compound, space group, case, method, result, experiment
monoclinic Sr2V3O9, #9, -, r²SCAN+U, formation energy -2.85 eV/atom, -
orthorhombic RbTaWO6, #74, -, DD-r²SCANH with spin-orbit coupling, excess of the least direct gap over the band gap by DD-r2SCANH 0.16 eV, -
CrCoGe, P63/mmc, -, r²SCAN, bulk modulus 164 GPa, -
monoclinic ScZr5N4, #12, single iridium impurity atom, r²SCAN, heat of solution of Ir 1.76 eV; heat of solution of Ir at saturation 3.81 eV; change of volume by one atom of Ir 17.4 Å³, -
orthorhombic BaAg2GeS4, #23, spin-unpolarized, r²SCAN+rVV10, volume 23.3 Å³/atom, BaAg2GeS4 (I-42m): volume = 23.36 Å³/atom (diffraction)
Ba3Al3N5, P-1, -, HSE06, "strongest infrared line in HSE06 582 cm⁻¹; strength of the strongest infrared line in HSE06 2150 km/mol per formula unit; strength per volume of all the infrared lines in HSE06 68.15 km/mol per Å³; share of the strongest infrared line in the strength of all, in HSE06 18 %; highest vibration at Γ, without the longitudinal shift, in HSE06 751 cm⁻¹", -
tetragonal LiAlTe2, #122, (101)-oriented surface, "DD-RSH-CAM, as a correction to r²SCAN", electron affinity by DD-RSH-CAM 2.58 eV; ionisation energy by DD-RSH-CAM at the most stable face 6.18 eV, -
RhNbO4, I41md, -, r²SCAN+rVV10, formation energy -2.13 eV/atom, -